We ran r2SCAN+D3(BJ) on ZnSn<sub>3</sub>O<sub>4</sub> (space group Pmm2) and found that its density is 5.919 g/cm³, its mean distance to the nearest neighbour is 2.096 Å, its lattice constant a is 3.781 Å, its lattice constant b is 7.613 Å, its lattice constant c is 4.731 Å and its mean distance from the Zn site to its 4 nearest neighbours is 1.998 Å.
We ran DFT (PBE) on Li<sub>2</sub>S (space group P6<sub>3</sub>/mmc) and found that its density is 1.796 g/cm³, its mean distance to the nearest neighbour is 2.476 Å, its lattice constant a is 4.030 Å, its lattice constant c is 6.040 Å and its mean distance from the Li site to its first shell of neighbours is 2.505 Å. When Li2S (cubic, Fm-3m) is measured, the density is 1.64 g/cm³ (298 K).
When ordered HgTe<sub>0.75</sub>Se<sub>0.25</sub> (space group P-43m) is calculated with Stillinger-Weber (force field), the shear modulus (Hill average) is 15.23 GPa, the Young's modulus (Hill average) is 41.01 GPa, the elastic constant C11 is 59.55 GPa, the elastic constant C12 is 36.82 GPa, the elastic constant C44 is 18.53 GPa and the Poisson's ratio (Hill average) is 0.346.
We ran PBE+D3(BJ) on ordered SnS<sub>1.5</sub>Se<sub>0.5</sub> (space group P3m1) (P = 1.5 GPa) and found that its change in volume is -4.337 %.
When Sb<sub>2</sub>Se<sub>2</sub>Te (space group R3m) (biaxially strained by -1% in the (0001) plane) is calculated with HSE06@PBE (remark: doubtful: the step to a band edge, which was taken from another method's bands, may not hold here), the calculated smallest direct gap is 0.271 eV.
We ran DFT (PBEsol) on HfNiSi (space group F-43m) and found that its elastic Debye temperature is 419.4 K.
When Sr<sub>2</sub>HfPbO<sub>6</sub> (space group Fm-3m) (constrained to the Sr<sub>2</sub>TiPbO<sub>6</sub> lattice) is calculated with LAK, the hole mass (harmonic mean over directions) is 1.234 m_e.
We ran PET-OMat-S (machine-learned potential) on Al<sub>2</sub>GaPAs<sub>2</sub> (space group Imm2) and found that its volume is 22.7 Å³ per atom.
When ordered Hf<sub>0.25</sub>Zr<sub>0.75</sub>O<sub>2</sub> (space group I-42m) is calculated with r2SCAN meta-GGA, the formation energy is -3.73 eV per atom.
We ran PBE+D3(BJ) on ZrSnTe<sub>4</sub> (space group P2/m) (under uniaxial strain of +2% in the [001] direction) and found that its longest distance from Te to its first shell of neighbours is 3.066 Å and its mean transverse strain is -0.682 %.
We ran PET-OMAD-S (machine-learned potential) on Ta<sub>3</sub>Ag (space group P2/m) and found that its volume is 17.4 Å³ per atom.
We ran r2SCAN+rVV10 on Hf<sub>3</sub>TaSi<sub>8</sub> (space group C222) and found that its density of states within about 0.4 eV of the Fermi level is 0.225 states/eV per atom.
We ran DFT (PBEsol) on Sc<sub>2</sub>InAl<sub>3</sub>N<sub>6</sub> (space group Cm) (biaxially strained by -4.5% in the (001) plane) and found that its electron effective mass is 0.54 electron masses.
When HfTaSSe<sub>3</sub> (space group P3m1) (constrained to the HfVSSe<sub>3</sub> lattice) is calculated with HSE06 hybrid DFT, the calculated band gap is 0.00 eV.
We ran DFT (PBEsol) on GaAl<sub>2</sub>B<sub>2</sub>As<sub>5</sub> (space group Imm2) and found that its shear modulus (Hill average) is 55.45 GPa, its Young's modulus (Hill average) is 138.1 GPa, its Poisson's ratio (Hill average) is 0.245, its Vickers hardness (empirical estimate) is 8.373 GPa and its longitudinal speed of sound in a polycrystal is 5.978 km/s.
When Zr<sub>3</sub>GeO<sub>8</sub> (space group Cmmm) is calculated with DFT (PBEsol), the bulk modulus is 212 GPa.
When SiO<sub>2</sub> (space group Ima2) (under uniaxial strain of +2% in the [100] direction) is calculated with HSE06@PBE, the calculated band gap is 7.45 eV. Experiment gives unstrained SiO2 (phase not stated) a band gap of 9.0 eV (indirect).
We ran DFT (PBE) on an isolated sheet of BiSbI<sub>6</sub> and found that its electron affinity is 3.83 eV.
We ran r2SCAN meta-GGA on NaPF<sub>4</sub> (space group Cmcm) and found that its electron effective mass is 1.39 electron masses.
We ran PET-OMat-S (machine-learned potential) on cubic CaTiO<sub>3</sub> (P = 2.5 GPa) and found that its volume is 11.6 Å³ per atom. As measured, CaTiO3 (Pnma) at ambient pressure has a volume of 11.18 Å³/atom (298 K, diffraction).
When CsBe2BO3F2 (space group R32) is calculated with DFT (PBE), the volume is 14.2 Å³ per atom. When it is measured, the volume is 13.58 Å³/atom (293 K, diffraction).
When In<sub>2</sub>NP (space group R-3m) is calculated with DFT (PBEsol), the formation energy is 0.21 eV per atom.
When rock-salt PbSe (space group Fm-3m) is calculated with HSE06 hybrid DFT, the calculated band gap is 0.68 eV. As measured, it has a band gap of 0.26 eV (NaCl type, at L).
When monoclinic K<sub>2</sub>SnBr<sub>6</sub> (biaxially strained by -1% in the (001) plane) is calculated with r2SCAN meta-GGA, the lattice constant a is 7.383 Å, the lattice constant b is 7.621 Å, the lattice constant c is 12.91 Å, the density is 3.744 g/cm³, the mean distance to the nearest neighbour is 2.785 Å and the shortest distance from Sn to its first shell of neighbours is 2.624 Å. When K2SnBr6 (P21/c) is measured, a = 7.435, b = 7.437 Å (single crystal, single-crystal X-ray diffraction, on the paper's own axes). When unstrained K2SnBr6 (phase not stated) is measured, the density is 3.783 g/cm³.
When a sheet of CeTe3 is calculated with MS2 (remark: doubtful), the work function is 4.65 eV.
When TiSi<sub>4</sub>C<sub>5</sub> (space group R3m) is calculated with GFN1-xTB (tight binding), the elastic constant C13 is 95.97 GPa, the elastic constant C33 is 354.1 GPa, the elastic constant C44 is 68.47 GPa, the Poisson's ratio (Hill average) is 0.282, the longitudinal speed of sound in a polycrystal is 9.982 km/s and the transverse speed of sound in a polycrystal is 5.497 km/s.
We ran DFT (PBEsol) on WSn2 (space group P6222) and found that its formation energy is 0.41 eV per atom.
We ran DFT (PBE) on PdCo2 (space group P-6m2) and found that its calculated band gap is 0.00 eV.
We ran SevenNet-0+D3(BJ) (machine-learned potential) on Mg<sub>3</sub>Cd<sub>2</sub>ZnSe<sub>6</sub> (space group P1) (Cm configuration, 50% heteroatomic pairs) and found that its volume is 26.3 Å³ per atom.
We ran DFT-LDA on Cd<sub>2</sub>HgS<sub>2</sub>Se (space group Cm) and found that its formation energy is -0.50 eV per atom.
We ran MACE-MPA-0 (machine-learned potential) on NaTmO<sub>2</sub> (space group I4<sub>1</sub>/amd) (biaxially strained by -1.5% in the (001) plane) and found that its energy relative to the unstrained cell is 4.406 meV/atom and its mean in-plane stress, positive in tension is -3.557 GPa.
We ran PET-MAD-S 1.6+D3(BJ) (machine-learned potential) on Y<sub>2</sub>Sc<sub>3</sub>In<sub>2</sub>N<sub>7</sub> (space group Imm2) (remark: without LO-TO splitting) and found that its highest zone-center phonon is 647 cm⁻¹.